{"compound": "HfSrO2", "space_group": "R3m, rhombohedral", "method": "MACE-MPA-0 (machine-learned potential)", "incompressibility [GPa]": 71}
{"compound": "NbWO4", "space_group": "Cmmm, orthorhombic", "method": "DFT (LDA)", "atomic volume [Å³ per atom]": 11}
{"compound": "SiGeO4", "space_group": "Cmmm, orthorhombic", "method": "RPBE", "heat of formation [eV/atom]": -1.8}
{"compound": "CaAgAs", "space_group": "P-62m", "method": "DFT-r2SCAN", "atomic volume [Å³ per atom]": 21, "measured": "volume = 21.32 Å³/atom (diffraction)"}
{"compound": "SnGe3Se4", "space_group": "Pm, monoclinic", "system": "uniaxial strain ∥ [010]: -1.5%", "method": "DFT (LDA)", "strain energy per atom [meV/atom]": 1.104, "uniaxial stress σ (positive in tension) [GPa]": -1.021}
{"compound": "SnCd2GeO6", "space_group": "R3, rhombohedral", "system": "-1% (0001) biaxial strain", "method": "DFT-PBE", "atomic volume [Å³ per atom]": 12}
{"compound": "NiCo2Rh", "space_group": "Pmm2, orthorhombic", "method": "DFT-PBE", "total magnetic moment per atom [Bohr magnetons per atom]": 1.2}
{"compound": "Ge2Au2Te5", "space_group": "P-3m1, trigonal", "system": "same cell size and shape as Ge2V2Te5", "method": "r²SCAN+rVV10", "theoretical band gap [eV]": 0.0}
{"compound": "TiHfO4", "space_group": "I41md, tetragonal", "system": "+1.5% (001) biaxial strain", "method": "DFT (LDA)", "hole effective mass mh* harmonically averaged over directions [mₑ]": 2.577, "strain energy per atom [meV/atom]": 6.120, "⟨σ∥⟩ (tension positive) [GPa]": 5.679}
{"compound": "RuCoGeSi", "space_group": "P21, monoclinic", "method": "DFT (LDA)", "remark": "doubtful: it includes the strain energy of another functional's geometry", "heat of formation [eV/atom]": -0.4}
{"compound": "Cu4Pt", "space_group": "R-3m, rhombohedral", "system": "+1.5% (0001) biaxial strain", "method": "DFT-PBEsol", "remark": "doubtful", "strain energy per atom [meV/atom]": 5.864}
{"compound": "Sn2SiGeO8", "space_group": "P1, triclinic", "method": "DFT-PBEsol", "cell length a [Å]": 5.227, "length of lattice vector b [Å]": 5.239, "c [Å]": 9.146, "crystallographic density Dx [g/cm3]": 3.563, "mean NN distance [Å]": 1.782, "distance from germanium to the closest atom in its first coordination shell [Å]": 1.746}
{"compound": "Li2Zn2InSb", "space_group": "R3m", "method": "vdW-DF", "theoretical band gap [eV]": 0.0}
{"compound": "Sc2GaAlN4", "space_group": "Imm2", "system": "+0.5% uniaxial strain along [010]", "method": "MACE-MPA-0+D3(BJ) (machine-learned potential)", "strain energy per atom [meV/atom]": 0.219, "uniaxial stress σ (positive in tension) [GPa]": 1.364}
{"compound": "Zr3SrO6", "space_group": "R32, rhombohedral", "system": "same cell size and shape as SrTi3O6", "method": "DFT-PBEsol", "mean NN distance [Å]": 2.015, "mean radius of the first coordination shell around the zirconium site [Å]": 1.997}
{"compound": "Heusler InCu2Y", "method": "SevenNet-l3i5 (machine-learned potential)", "longitudinal sound velocity vl (polycrystalline) [km s⁻¹]": 3.998, "S-wave velocity of the polycrystalline material [km s⁻¹]": 1.874, "θD from elastic constants [K]": 238.1}